DFT results

Mg2CdZnO4 in Pm, +0.8% biaxial strain in the (001) plane / r²SCAN / theoretical smallest direct gap 1.721 eV
hafnium zirconate (HfZrO₄) in Pc, No. 7, -1% strain applied along the [010] axis / AM05 / theoretical smallest direct gap 4.129 eV
SiWO5 in I4mm / HSE06@PBE / theoretical smallest direct gap 3.509 eV
AlGa₅N₆ in Cm, No. 8 / PBE / theoretical smallest direct gap 2.058 eV
Y₂NBr₃ in Ibam, No. 72, P = 3 GPa / rSCAN / theoretical smallest direct gap 3.532 eV
rock-salt indium mononitride / r²SCAN+rVV10 / theoretical smallest direct gap 1.345 eV [expt.: InN (P63mc): band gap = 0.7 eV (photoluminescence)]
TiSnMg₂O₆ in P4/mmm, No. 123 / rSCAN / theoretical smallest direct gap 2.793 eV
Al₂InN₃ in Immm, No. 71 / HSE06@PBE / theoretical smallest direct gap 3.656 eV
cubic Ag2O in Pn-3m, -0.8% biaxial strain in the (001) plane / HSE06 / theoretical smallest direct gap 1.217 eV [expt.: unstrained Ag2O (Pn-3m): band gap = 1.4 eV]
ZrSe2, sheet / PBEsol / theoretical smallest direct gap 1.055 eV
CdY₂P₂Br₂ in R3m, No. 160, (0001) plane strained biaxially by +1.5%, remaining dimensions unchanged / PBE / theoretical smallest direct gap 0.546 eV
KCdCl3 in Pm-3m / PBE / theoretical smallest direct gap 2.455 eV
GaInN₂ in P3m1, No. 156, P = 9 GPa / GW (G₀W₀@LDA) / theoretical smallest direct gap 1.262 eV [expt.: In0.5Ga0.5N (alloy, wurtzite, P63mc): band gap = 1.75 eV (film, 295 K, optical absorption)]
PtRb₂C₂ in P3̄m1, No. 164 / AM05 / theoretical smallest direct gap 1.080 eV
zircon-type yttrium orthoarsenate in I4₁/amd, No. 141, +1.6% strain applied along the [100] axis / PBE0@PBE / theoretical smallest direct gap 6.374 eV
tetragonal tin(II) oxide, +1.2% (001) biaxial strain / WC (remark: doubtful: the gap is so narrow that the bands may be crossed or inverted) / theoretical smallest direct gap 1.741 eV [expt.: unstrained SnO (P4/nmm): smallest direct gap = 2.27 eV]
orthorhombic zinc germanium dinitride, -2% (001) biaxial strain / PBE+D3 / theoretical smallest direct gap 1.802 eV [expt.: unstrained ZnGeN2 (Pna21): band gap = 3.2 eV]
Sc2BiO4I in P4/mmm / HSE06 / theoretical smallest direct gap 3.469 eV
SiSSe in P3m1, No. 156 / HSE06 / theoretical smallest direct gap 2.249 eV
barium fluorohydride (BaHF) in F4̄3m, No. 216 / GW (G₀W₀@PBE) / theoretical smallest direct gap 6.397 eV
Al₅GaSb₆ in Pm, No. 6, [010]–[100] shear strain: +2.25% / HSE06@PBE / theoretical smallest direct gap 1.414 eV
sodium lanthanum titanate (NaLaTi₂O₆) in Pmm2, No. 25, P = 10 GPa / PBE / theoretical smallest direct gap 2.291 eV
boron thiophosphate (BPS₄) in I222, No. 23, +1.2% (001) biaxial strain / HSE06@PBE / theoretical smallest direct gap 3.301 eV [expt.: unstrained BPS4 (alloy, Ibam): band gap = 3.3 eV (UV-vis-NIR spectroscopy)]
Zr₅CaBa₄O₁₅ in Cmmm, No. 65 / r²SCAN0 / theoretical smallest direct gap 5.970 eV